Simulation summary

CeCuSeTe (R-3m) by HSE06 hybrid DFT → maximum local spin moment 0.980 Bohr magnetons
CmPd2 (Fd-3m) by DFT (PBEsol) (remark: not the ground state) → maximum local spin moment 6.716 Bohr magnetons, isotropic Poisson ratio (VRH) 0.342, longitudinal wave velocity of the polycrystalline aggregate 3.818 km s⁻¹, vt (polycrystal) 1.872 km s⁻¹, Debye temperature (elastic) 237.2 K
Ni2SiO4 (No. 227) by LMBJ → maximum local spin moment 1.798 Bohr magnetons [measured: Ni2SiO4 (Pnma): ordered moment = 2.03 μB (for Ni, 2 K, neutron powder diffraction)]
rutile VO2 (No. 136), -1% uniaxial strain along [110] by HSE06 hybrid DFT → maximum local spin moment 0.891 Bohr magnetons, E_strained − E_unstrained 1.502 meV/atom, uniaxial stress (+ tensile, − compressive) -5.012 GPa
TaIrCoAl (R3m) by N12 → maximum local spin moment 1.220 Bohr magnetons
AgFeS2 (I-4) by DFT (PBEsol) → maximum local spin moment 2.800 Bohr magnetons
PdNiCl6 (No. 148) by HSE06 hybrid DFT (remark: not the ground state) → maximum local spin moment 1.618 Bohr magnetons
MoO2 (No. 225) by optB88-vdW → maximum local spin moment 1.851 Bohr magnetons